Simulation summary

crystal	symmetry	system	theory	remark	result	observed
La2Y2O	P4/mmm, no. 123	-	r²SCAN+D3(BJ)	-	V/N 26.5 Å3/atom	-
TiTaWGa	F-43m, no. 216	lattice parameters set to TiTaWAl values	DFT (r2SCAN)	doubtful	average vF 1.856 10⁵ m/s	-
ordered SrAgP0.5Sb0.5	Amm2, no. 38	-	rev-vdW-DF2	-	calculated Eg 0.00 eV	-
cubic LaH2	-	-	DFT-LDA	-	V/N 14.3 Å3/atom	volume 15.00 Å³/atom (diffraction)